gamma titanium aluminide, +1.5% shear deformation between [110] and [001] by GGA-PBEsol -> mean density of states in a window of roughly ±0.2 eV centred on EF 0.914 states/eV per atom, Fermi velocity averaged over the Fermi surface 3.663 10⁵ m/s, total energy per atom referenced to zero strain 1.335 meV atom⁻¹, shearing stress (τ) 1.804 GPa
tetragonal ZrTiPd2Si2 (P-4m2) by LDA -> calculated minimum direct energy gap 0.787 eV
Mg2BeZn2Te5 (I-4m2), -1.6% uniaxial strain along [110] by MS0 -> cell volume per atom 29 A^3/atom
rhombohedral In2Ga3Al2Sb7 (R3m) by HSE -> ρ_calc 5.179 g/cm3, mean nearest-neighbour distance 2.685 Å, a-axis length 4.431 Å, unit-cell parameter c 76.07 Å, average distance from the Sb site to its 4 nearest neighbors 2.716 Å
cubic YLaAl4 (F-43m) by r²SCAN -> calculated band gap 0.0 eV
rhombohedral MgB2GeO6 (R-3), +4.5% shear deformation between [1-100] and [0001] by LDA -> electron effective mass m* 1.25 m_0
orthorhombic Ta2RhPt (Cmmm) by rev-vdW-DF2 -> calculated band gap 0.0 eV
tetragonal calcium squarate (CaC4O4) (I41/amd) by r²SCAN (remark: doubtful) -> harmonic mean of the directional hole effective masses 3.111 m_0
cubic Hf4BP3 (Pm-3m) by AM05 -> compression modulus 168 GPa
Ge2Bi2Te5 (Cm) by MACE-MPA-0 (machine-learned potential) -> cell volume per atom 34 A^3/atom
tetragonal MnFe3Ga4 (P4/mmm) by GGA-PBEsol -> net magnetic moment μ 0.5 μ_B/atom
AgCd2AlSe4 (I-42m) by LDA -> harmonic mean of the directional hole effective masses 0.284 m_0, polycrystalline shear modulus in the Voigt-Reuss-Hill approximation 15.73 GPa, modulus of elasticity (Hill average) 43.59 GPa, C11 78.34 GPa, C12 59.35 GPa
orthorhombic YBiO2Se (Cmcm) by r²SCAN -> electron effective mass m* 0.58 m_0
delafossite PdCoO2 (R-3m), +4.5% shear strain between [1-100] and [0001] by r²SCAN+rVV10 -> mean density of states in a window of roughly ±0.2 eV centred on EF 0.120 states/eV per atom, total energy per atom referenced to zero strain 3.856 meV atom⁻¹, shearing stress (τ) 2.722 GPa
Ag9Cu (C2/m), at 16 GPa by GGA-PBEsol -> cell volume per atom 15 A^3/atom
orthorhombic W3BC3 (Imm2) by HSE -> mean density of states in a window of roughly ±0.2 eV centred on EF 0.436 states/eV per atom
ZnCd4S4Se (P1), -0.5% uniaxial strain along [010] by r²SCAN -> total energy per atom referenced to zero strain 0.137 meV atom⁻¹, uniaxial normal stress (compression negative) -0.270 GPa
CuHg2AlSe4 (I-42m) by B3PW91 -> calculated minimum direct energy gap 1.110 eV
rhombohedral BaNiCu2 (R-3m) by PET-OMat-S (machine-learned potential) -> compression modulus 54 GPa
monoclinic CoPdNi2Si4 (Pm), -3% (001) biaxial strain by r²SCAN (remark: doubtful) -> total energy per atom referenced to zero strain 23.66 meV atom⁻¹
χ-WCo3, -2.4% (0001) biaxial strain by EAM (force field) -> cell volume per atom 12 A^3/atom [expt.: unstrained WCo3 (P63/mmc): volume 11.69 Å³/atom (diffraction)]
AgNCO (R3m) by GGA-PBEsol -> lowest ω_opt(Γ) (< 0 if imaginary) 52.82 cm⁻¹, ⟨ε∞⟩ 3.514, zero-frequency electronic refractive index (directional average) 1.875
orthorhombic Ga4AlAs3Sb2 (Imm2) by r²SCAN -> cell volume per atom 25 A^3/atom
MnN2Se2 (P-3m1), +1.5% biaxial strain in the (0001) plane by r²SCAN+rVV10 -> cell volume per atom 22 A^3/atom